Computed values

compound  space group  system  observed  theory  remark  result
copper(I) chromite  No. 63  -  -  DD-r2SCANH  -  net magnetization 0.00 μ_B/atom
Rb2AgAsF6  Fm-3m  -  -  evGW0@r2SCAN  -  computed minimum direct band gap 5.758 eV
Hf<sub>4</sub>PtRh  No. 123  -  -  optB88-vdW  doubtful: it includes the strain energy of another functional's geometry  ΔH<sub>f</sub> -0.73 eV/atom
GaAlO3  P21/m  on the lattice of ScAlO3  GaAlO3 (alloy, R-3c): band gap 6.45 eV (film, XPS energy-loss onset)  HSE06  -  computed band-gap energy 4.26 eV
YNi<sub>4</sub>Sn  No. 65  -  -  PBEsol  -  DOS within ~0.4 eV of E<sub>F</sub> 0.801 states/eV per atom
vacancy-ordered double perovskite Cs2TeCl6  Fm-3m  -  -  PET-MAD-S 1.6 (machine-learned potential)  -  ΔH<sub>f</sub> -1.55 eV/atom
ScLiGa<sub>2</sub>  No. 166  -  -  r²SCAN  -  volume 17.5 A^3/atom
In2Ga2N3As  Pmm2  -  -  PBEsol  -  DOS within ~0.2 eV of E<sub>F</sub> 0.115 states/eV per atom